Calculated properties

According to r²SCAN, the point defect Hᵢ in ZrZn₃ [P6₃/mmc] has an interstitial hydrogen binding energy of -0.09 eV, a volume occupied by a single inserted H atom of 1.4 Å3 and a net spin moment change of the simulation cell after inserting one hydrogen atom of 0.00 μ_B.
At the HSE level, Ca₅La₂O₈ [Immm] shows a theoretical bandgap energy of 4.1 eV.
According to r2SCAN+DMFT at 600 K with a fixed double counting, paramagnetic, antiperovskite Ni₃CuN (double counting: fixed, kelvin: 600) has a PM-state E_gap (DMFT) of 0.0 eV. Experiment gives Ni3CuN (perovskite, Pm-3m) a band gap of 0 eV (a metal, no gap).
According to OFR2, OsIr3Pt4Si4 [P-43m] has a magnetization M of 0.0 Bohr magnetons per atom.
According to HSE, Ca₃Mg₅F₁₆ [C2/c] has a theoretical bandgap energy of 8.8 eV.
According to r²SCAN, Ag₂ZnSnS₄ [I4̄] has a V/N of 23 Å3/atom.
At the r²SCAN level, the Ti2Ni-type Hf₂Co (111) surface (nonmagnetic calculation) (remark: perhaps lowered by a distortion) shows a specific surface energy of 2.0 J/m².
At the r²SCAN level, NiGe2 [Cmce] shows an incompressibility of 124 GPa.
According to r2SCAN+rVV10, the BaTiSb₂ (103) surface [I4̄2d] (remark: perhaps lowered by a distortion) has a specific surface energy of 0.5 J/m².
At the r²SCAN level, Ge7Si [R3m] shows an incompressibility of 75 GPa.
According to r²SCAN, the Ca₂₃HgSb₈(BO₃)₈ (0001) surface [P3m1] (remark: perhaps lowered by a distortion) has a specific surface energy of 0.9 J/m².
According to r2SCAN+rVV10, Ag₇Te₄ [P1] has a magnetization M of 0.0 Bohr magnetons per atom.
At the r2SCAN+rVV10, averaged at 300 K level, CsZr2(AsO4)3 [R-3c] shows a ⟨m_h*⟩ of 14.68 mₑ.
At the r²SCAN level, BiTa₇O₁₉ [P6̄c2] shows a V/N of 12 Å3/atom. As measured, it has a volume of 12.43 Å³/atom (diffraction).
According to HSE06+D3, In3AlN4H2Cl2 [P21/m] has a theoretical minimum vertical gap between the valence and conduction bands of 1.71 eV and a mass per unit volume of 5.02 g/cc.
According to r²SCAN, the SrMgO₂ (100) surface [Pnma] has a specific surface energy of 1.2 J/m².
At the r²SCAN level, NaLi₄Mg₄Zn₅BeAl₅Te₂₀ [I4̄] shows a magnetization M of 0.0 Bohr magnetons per atom.
According to r2SCAN+D4, ZrNbTe₄ [P2/m] has an incompressibility of 28 GPa.
At the r²SCAN level, Ba₂CdAs₂ [Cmc2₁] shows a V/N of 33 Å3/atom. Experimentally, it has a volume of 32.18 Å³/atom (150 K, diffraction).
According to r2SCAN+rVV10, Cu₃NiTe₄ [I4̄2m] has a formation energy per atom of 0.0 eV/atom.
At the HSEsol level, tetragonal SrTiO₃ shows a theoretical bandgap energy of 3.4 eV. Measurements on it find a band gap of 3.25 eV (perovskite, single crystal, 8 K, time-gated photoluminescence).
At the the study of adsorption in HSE06 (starting from r2SCAN+rVV10's structures) level, the (114) surface of HgCd2ZnTe4 [P-4m2] shows an oxygen adsorption energy calculated with the HSE06 hybrid functional of 2.05 eV, a sulfur adsorption energy calculated with the HSE06 hybrid functional of 0.71 eV and an oxygen adsorption energy minus sulfur adsorption energy with the HSE06 hybrid functional of 1.33 eV.
At the r²SCAN level, Hf₃HgB₄Bi [P3m1] shows a ⟨γ⟩_Wulff of 0.50 J/m², a fractional area of the dominant set of symmetry-equivalent faces on the Wulff polyhedron of 80 %, a degree of flatness of the equilibrium particle shape of 7.21, an elongation of the crystal's equilibrium form of 1, a sphericity of the Wulff shape of 0.51 and a formation energy at a particle size of 5 nm of -0.579 eV/atom.
According to r2SCAN+rVV10, CsSc₃S₅ [C2/m] has an incompressibility of 46 GPa.